Computed values

PBEsol run on Ba2Re2O9 in P212121 finished: magnetic moment per atom = 0.00 μ_B/atom
r2SCAN run on Sc2Mg12N3 in #166, spin-orbit: if heavy finished: phonon-limited electrical resistivity at 300 K in the lowest-resistivity direction = 7.26 μΩ cm, maximum-to-minimum directional resistivity ratio = 175.00, electrical resistivity due to phonon scattering at 77 K in the Ziman approximation, using r2SCAN with any correction for spin-orbit interaction = 1.27 μΩ cm, temperature coefficient of the phonon-limited resistivity at 300 K (r2SCAN, with any spin-orbit correction) = 0.384 % per K, τ_Drude (300 K, r2SCAN, SOC-corrected where applicable) = 21.2 fs, bare plasma frequency from the r2SCAN functional, after any correction for spin-orbit effects = 4.61 eV
r2SCAN+U run on Ni3MoO6 in #146 finished: atomic volume = 10.3 Å³/atom
Boltzmann equation in PET-MAD, on a structure that the potential relaxed and DFT didn't run on NaCu3Sn2O6 in #12, temperature: 300, grain: 50 finished: average lattice thermal conductivity at 300 K from the Boltzmann transport equation with a machine-learned potential = 11.97 W/(m·K), maximum directional lattice thermal conductivity κ_lat at T = 300 K (BTE with MLIP force constants) = 19.78 W/(m·K), smallest eigenvalue of κ_lat (ML potential, phonon BTE, T = 300 K) = 6.80 W/(m·K), MLIP-based Boltzmann-transport lattice thermal conductivity anisotropy (highest/lowest direction) at 300 K = 2.91, mean lattice contribution to the thermal conductivity at 300 K with all elements monoisotopic (Boltzmann equation, machine-learnt potential) = 12.21 W/(m·K), MLIP-BTE average phonon linewidth normalized by frequency at 300 K = 1.75 %
the Bethe-Salpeter equation for an X-ray absorption spectrum (on r2SCAN's bands) run on SiC2N2O6F6 in #164 finished: BSE-calculated cross-section σ at the first peak of the nitrogen K-edge NEXAFS spectrum = 17.31 Mb
r2SCAN+rVV10 run on WC-type ZrS(20-21) in #187 finished: surface energy = 1.98 J m⁻²
r2SCAN run on wurtzite LiF in #186 finished: crystallographic density D_x = 2.19 g/cm^3, ΔE vs. competing phases = 32 meV per atom, cohesive energy per atom = 4.37 eV per atom [experiment: LiF (Fm-3m): cohesive energy = 204 kcal/mol (six-coordinate structure); LiF (cubic, Fm-3m): density = 2.635 g/cm³ (293 K)]
G0W0 from r2SCAN run on Zn2SiO4 phase II finished: lowest direct QP gap from one-shot GW starting from r2SCAN = 5.78 eV, ΔE_g (direct minus fundamental, G0W0 from r²SCAN) = 0.10 eV [experiment: Zn2SiO4 (willemite, R-3): band gap = 5.4 eV]
Boltzmann equation in the hybrid HSE06 run on CdAu2SnS4 in #51, temperature: 300 finished: average κ_L at 300 K (HSE06, BTE) = 2.74 W/(m·K), HSE06 lattice thermal conductivity along the least conductive direction at 300 K = 2.30 W/(m·K), ratio of the largest to the smallest principal lattice thermal conductivity at 300 K calculated with the HSE06 hybrid functional = 1.3, mean fractional phonon linewidth ⟨Γ/ω⟩ at T = 300 K from HSE06 = 2.8 %, proportion of lattice thermal conductivity due to interband phonon tunnelling at 300 K (Boltzmann transport, HSE06) = 6.54 %
r2SCAN run on CaPt2AuB in I4mm finished: bulk resistivity at room temperature = 26.2 μΩ cm
r2SCAN run on Al8SiSb6Te in F-43m finished: bulk modulus K = 56 GPa
r2SCAN run on Co4PtGa5 in P4/mmm finished: shear modulus μ = 68 GPa, Young modulus = 182 GPa
r2SCAN run on Li2NiSn in #216 finished: bulk modulus K = 70 GPa
r2SCAN+D4 run on ScSbTe2I2 in #12 finished: calculated direct gap E_g^dir = 1.23 eV
r2SCAN+rVV10 run on CsAu2 in #71 finished: magnetic moment per atom = 0.00 μ_B/atom
HSE06 run on HfGeTe4 in #6 finished: calculated E_gap = 0.86 eV [experiment: HfGeTe4 (Cmc21): band gap = 0.6 eV (UV-vis-NIR absorption)]